{"formula": "L12 Fe3Ge", "case": "-3% uniaxial strain along [111], other dimensions held", "expt.": "unstrained Fe3Ge (Pm-3m): net moment = 1.65 μB/atom (by magnetisation measurements)", "xc": "BEEF-vdW", "net magnetic moment μ [Bohr magnetons per atom]": 1.60}
{"formula": "ordered HfPtZn0.25Hg0.75", "sg": "P-1", "xc": "DFT-r2SCAN", "mean nearest-neighbour (NN) distance of mercury for a coordination number of 12 [angstrom]": 3.000}
{"formula": "TiZn2Ge", "sg": "P4/mmm", "xc": "PET-MAD-S 1.6 (machine-learned potential)", "cell volume per atom [Å3/atom]": 14.7}
{"formula": "LaGaOTe2", "sg": "Pca21", "xc": "DFT-HSE06", "ρ [g/cm^3]": 6.282, "mean NN distance [angstrom]": 2.515, "unit cell dimension a [angstrom]": 6.129, "cell length b [angstrom]": 13.46, "c [angstrom]": 6.150, "mean first-shell distance at the Te site [angstrom]": 2.625}
{"formula": "CrIrTe", "sg": "Cmcm", "case": "+3.6% shear strain between [010] and [001]", "xc": "rVV10", "lowest zone-center optical phonon frequency (negative if imaginary) [cm-1]": 71.90}
{"formula": "Zr2VMo", "sg": "R-3m", "xc": "PBEsol+SOC", "density of states within about 0.4 eV of the Fermi energy [states/eV per atom]": 1.370, "highest spin magnetic moment among all atomic sites [Bohr magnetons]": 1.823, "largest absolute orbital contribution to an atom's magnetic moment [Bohr magnetons]": 0.045}
{"formula": "Ga2AlN3", "sg": "P31m", "expt.": "Ga2AlN3 (alloy, P63mc): band gap = 4.09 eV (film, photoluminescence peak)", "xc": "DFT-PBEsol", "calculated band-gap energy [eV]": 2.55}
{"formula": "Zr2Ni2Sn", "sg": "Cmmm", "case": "+1.5% biaxial strain in the (010) plane", "expt.": "unstrained Zr2Ni2Sn (P4/mbm): volume = 17.05 Å³/atom (diffraction)", "xc": "SevenNet-l3i5 (machine-learned potential)", "cell volume per atom [Å3/atom]": 18.0}
{"formula": "NaAgLi2ZrO4", "sg": "Cm", "xc": "SG4", "⟨ε∞⟩": 4.234, "mean long-wavelength refractive index": 2.058}
{"formula": "Rb2Cs2HgP2", "sg": "R-3m", "xc": "PET-MAD-S 1.6+D3(BJ) (machine-learned potential)", "heat of formation [eV atom⁻¹]": -0.47}
{"formula": "NiAu3", "sg": "P4/mmm", "case": "-3% biaxial strain in the (001) plane", "xc": "rev-vdW-DF2", "density of states within about 0.2 eV of the Fermi energy [states/eV per atom]": 0.617, "average Fermi velocity [10⁵ m/s]": 5.104}
{"formula": "Au2AgIn", "sg": "I-4m2", "xc": "DFT-HSE06", "density of states within about 0.2 eV of the Fermi energy [states/eV per atom]": 0.251, "average Fermi velocity [10⁵ m/s]": 12.49}